[DFT-PBEsol] tricopper silicide (space group I4/mmm): shear modulus = 65 GPa, Young's modulus = 173 GPa
[Boltzmann equation in the hybrid HSE06] Ag2ZnSnS4 (space group I-42m): share of the lattice thermal conductivity that is tunnelling between modes at 300 K by the Boltzmann equation in HSE06 = 5.80 %, ratio of the lattice thermal conductivity in HSE06 at 300 K in the best direction to that in the worst = 1.3, lattice thermal conductivity in HSE06 at 300 K in the worst direction = 1.73 W/(m K), mean width of the phonons, as a share of their frequency, in HSE06 at 300 K = 3.3 %, mean lattice thermal conductivity at 300 K by the Boltzmann equation in HSE06 = 2.11 W/(m K)
[HSE06, on the structure from r²SCAN+U] tetragonal PbVO3: electronic permittivity in HSE06 = 5.15
[DFT (LDA)] AgAuInSb (space group P3m1): density = 10.33 g/cm³, energy above competing phases = 35 meV/atom, states at Fermi level = 0.32 per eV per atom
[DFT-r2SCAN] NaTiS2 (space group P63/mmc), (10-10) surface: surface energy = 0.44 J/m2
[r²SCAN+rVV10] IrSb2 (space group P21/c): shear modulus = 84 GPa, Young's modulus = 209 GPa
[DFT-r2SCAN] karrooite (MgTi2O5) (space group Cmcm): shear modulus = 35 GPa, Young's modulus = 100 GPa; vs measured: Young's modulus = 241 GPa (polycrystal)
[isotropic Eliashberg theory in r²SCAN] Sc2NbC3 (space group Immm), spin-orbit: if heavy: superconducting temperature by isotropic Eliashberg theory in r2SCAN, with any correction for spin-orbit coupling = 0.8 K
[DFT-r2SCAN] tantalum(IV) carbide (space group P63/mmc): density = 14.46 g/cm³, energy above competing phases = 10 meV/atom, cohesive energy = 8.46 eV/atom, states at Fermi level = 0.17 per eV per atom; vs measured: TaC (B1, Fm-3m): cohesive energy = 1635 kJ/mol; TaC (face-centred cubic, Fm-3m): density = 14.4 g/cm³ (theoretical density)
[DFT-r2SCAN] osmium sesquisilicide (space group Pbcn): formation energy = -0.45 eV/atom; vs measured: formation enthalpy = -49.5 kcal/mol (298 K)
[r²SCAN+rVV10] Y2Bi3Te(001) surface (space group P4/nmm): work function = 5.13 eV
[DFT-HSE06] Mo2S3 (space group P-1): computed least direct gap = 0.48 eV